Compound & Symmetry & Case & Functional & Remark & Result & experiment \\
\hline
Cu$_{3}$AsSe$_{2}$S$_{2}$ & P$\bar{4}$2m & 2 + 2 superlattice & HSE06 & doubtful: it includes the strain energy of another functional's geometry & formation energy -0.22 eV per atom & - \\
tin disulfide (SnS$_{2}$) & I$\bar{4}$2d & - & GLLB-SC & - & mean electron effective mass 0.42 electron masses & - \\
ordered Hf$_{0.5}$Zr$_{0.5}$Nb & Cmm2 & - & PET-OMat-S (machine-learned potential) & - & volume 20.5 Å³ per atom & - \\
NaTmS2 & R-3m & - & r2SCAN & - & formation energy -2.04 eV per atom & - \\
Hf$_{2}$Zr$_{2}$CuZnGa$_{2}$ & R$\bar{3}$m & 2 + 2 superlattice & SevenNet-0 (machine-learned potential) & - & elastic constant C11 140.6 GPa; elastic constant C12 105.8 GPa; elastic constant C13 96.16 GPa; elastic constant C33 155.3 GPa; elastic constant C44 7.81 GPa; highest zone-centre vibration of the computed cell 154.0 cm⁻¹ & - \\
LaCo$_{2}$BC & I4mm & - & PBEsol & - & volume 12.3 Å³ per atom & - \\
NiSiGe & P4/nmm & 1 + 1 superlattice & HISS & - & volume 13.8 Å³ per atom & - \\
NbVTe4 & P-3m1 & 2 + 2 superlattice & rev-vdW-DF2 & - & density of states within about 0.4 eV of the Fermi level 0.759 states/eV per atom; spin polarisation near the Fermi level 15.11 %; largest spin moment on one atom 0.823 μB & - \\
Mn$_{10}$FeCo & Cmmm & 2 + 2 superlattice & PBEsol & doubtful & density 8.691 g/cm³; mean distance to the nearest neighbour 2.433 Å; lattice constant a 3.486 Å; lattice constant b 10.60 Å; lattice constant c 13.74 Å; mean distance from Co to its 12 nearest neighbours 2.444 Å & - \\
ordered Si$_{0.5}$Ge$_{0.5}$O$_{2}$ & P2$_{1}$ & 4 + 4 superlattice & HSE06 & - & mean distance from Si to its 4 nearest neighbours 1.610 Å; mean distance from Ge to its 4 nearest neighbours 1.735 Å & - \\
delafossite silver gallium oxide & R$\bar{3}$m & - & MACE-MPA-0 (machine-learned potential) & - & volume 12.6 Å³ per atom & AgGaO2 (Pna21): volume = 13.59 Å³/atom (293 K, diffraction) \\
LuIrAl2 & Cmcm & - & MACE-MPA-0 (machine-learned potential) & - & bulk modulus 110 GPa & - \\
MgMnSe2 & P4/mmm & 1 + 1 superlattice & HISS & not the ground state & net magnetic moment 1.25 μB per atom & - \\
Ti2HfTaC2N2 & Cm & 1 + 1 superlattice & HSE06 & doubtful: it includes the strain energy of another functional's geometry & formation energy -1.31 eV per atom & - \\
SnZnTe2 & P63mc & - & optPBE-vdW & - & volume 35.5 Å³ per atom & - \\
L10 CoPt & - & - & PBEsol & - & volume 12.9 Å³ per atom & volume = 13.34 Å³/atom (diffraction) \\